We ran DFT-r2SCAN on Pb8Se3S3 (space group C2/m) and found that its mean atomic volume is 28.6 Å3/atom.
We ran DFT-PBEsol on ordered SnS0.2Se0.8 (space group C2/m) and found that its ΔE_f is -0.44 eV/atom.
When Ti6In2N (space group P4/mmm) is calculated with DFT-HSE06, the elastic constant C33 is 174.0 GPa, the elastic constant C44 is 80.45 GPa and the ν (Hill average) is 0.324.
When DyCuSb2 (space group P4/nmm) is calculated with DFT-PBEsol, the net spin moment is 1.17 μB/atom.
We ran DFT-HSE06 on Y_Sc in MgSc2Si2 (space group P4/mbm) (substitution level 1/12) and found that its ΔE_sub is -0.05 eV.
When Sb substituting for Rh in VRh3 (space group Pm-3m) (1 in 24) is calculated with DFT-r2SCAN, the density of states within about 0.4 eV of the Fermi energy is 0.752 states/eV per atom.
We ran HSE12s on a (100)-oriented surface of Bi2Se2Te (space group Immm) (8.5 Å slab) and found that its calculated bandgap energy is 1.56 eV. When bulk Bi2Se2Te (alloy, R-3m) is measured, the band gap is 0.25 eV (ARPES at 10-80 K).
When La_Sr in Sr2TiAlO6 (space group Fm-3m) (substitution level 1/8) is calculated with r²SCAN+SOC (remark: doubtful: it includes the strain energy of another functional's geometry), the ΔE_sub is -3.75 eV.
When SnO2 (space group C2/m) is calculated with MACE-MPA-0 (machine-learned potential), the VRH shear modulus G is 54.69 GPa, the Hill Young's modulus E_H is 143.5 GPa, the ν (Hill average) is 0.312, the isotropic aggregate V_P is 5.641 km/s, the shear sound speed (polycrystalline) is 2.949 km/s and the elastic-constant Debye temperature T_D is 414.9 K. In experiments on SnO2 (P42/mnm), the shear modulus is 98 GPa (polycrystal, 293 K), the Young's modulus is 230 GPa (typical, dense ceramic), the Poisson's ratio is 0.29 (single crystal, Voigt-Reuss-Hill average of ultrasonic elastic constants) and the Debye temperature is 570 K. In experiments on SnO2 (rutile, P42/mnm), the longitudinal speed of sound is 7.02 km/s and the transverse speed of sound is 3.84 km/s.
We ran DFT-r2SCAN on Se_Bi in Bi2Si3O9 (space group P63/m) (substitution level 1/4) and found that its total magnetization of the cell is 1 Bohr magnetons and its maximum local spin moment is 0.302 Bohr magnetons.
We ran DFT-PBEsol on PbAl2O4 (space group Ama2) and found that its VRH shear modulus G is 38.41 GPa, its Hill Young's modulus E_H is 97.54 GPa, its ν (Hill average) is 0.270, its isotropic aggregate V_P is 4.734 km/s, its shear sound speed (polycrystalline) is 2.658 km/s and its elastic-constant Debye temperature T_D is 363.8 K.
When Cd_Zn in Mn3ZnC (space group Pm-3m) (substitution level 1/7) is calculated with BEEF-vdW, the density of states within about 0.4 eV of the Fermi energy is 0.826 states/eV per atom, the spin polarization near the Fermi level is -27.02 %, the total magnetization of the cell is 51.97 Bohr magnetons and the maximum local spin moment is 2.637 Bohr magnetons.
We ran DFT-r2SCAN on Ga_Al (6-fold site) in Ba7Al13 (space group P-3m1) (substitution level 1/26) and found that its density of states within about 0.4 eV of the Fermi energy is 0.432 states/eV per atom.
When Zr_Pt⁰ (next to 4 Al and 8 Pt) in ZrPt6Al (space group P4/mmm) (32-atom simulation cell, with respect to the elemental phases) is calculated with DFT-PBEsol, the defect formation energy is -1.15 eV.
We ran DFT-PBEsol on NiCuZnAl (space group F-43m) and found that its ΔE_f is -0.33 eV/atom.
We ran HISS on the (100) surface of LaVO4 (space group P4/nbm) (8.6 Å film) and found that its conduction band minimum below the vacuum level is 3.44 eV.
When V_Zn⁰ (site 4 of 4) in Ta3MoZn8 (space group P3m1) (cell size N_atoms = 36) is calculated with BEEF-vdW, the density of states within about 0.4 eV of the Fermi energy is 0.503 states/eV per atom.
When Sb_Ge in Rb2CdGe (space group Cmcm) (substitution level 1/8) is calculated with DFT-HSE06 (remark: doubtful), the ΔE_sub is -0.88 eV.
We ran DFT-HSE06 on Cd_Ti in γ-CuTi-type TiAg (substitution level 1/16) and found that its ΔE_sub is 0.99 eV.
When a (100)-oriented surface of HfGeTe (space group P4/nmm) (3.8 Å slab) is calculated with SOGGA, the density of states within about 0.2 eV of the Fermi energy is 0.748 states/eV per atom.
When a (100)-oriented surface of CuZn2Al (space group Pmmn) (8.6 Å slab) is calculated with MACE-MPA-0 (machine-learned potential), the surface formation energy is 0.61 J m⁻².
When Fe substituting for Si in orthorhombic ZnSiN2 (space group Pna21) (25% Fe) is calculated with HSE12, the calculated maximum bandgap in the neighbourhood of the Fermi energy is 2.192 eV, the calculated gap between the highest occupied and lowest unoccupied levels is 0.000 eV, the total magnetization of the cell is 4 Bohr magnetons and the maximum local spin moment is 3.676 Bohr magnetons.
We ran DFT-PBEsol on a (11-20)-oriented surface of RbHS (space group R3m) (12.9 Å slab) (remark: doubtful: this method may have relaxed the cell to another structure than the given one) and found that its conduction band minimum below the vacuum level is 1.63 eV.
When a (11-20)-oriented surface of Sr2AsCl (space group R-3m) (6.7 Å slab) is calculated with HISS, the calculated direct gap E_g,dir is 1.108 eV.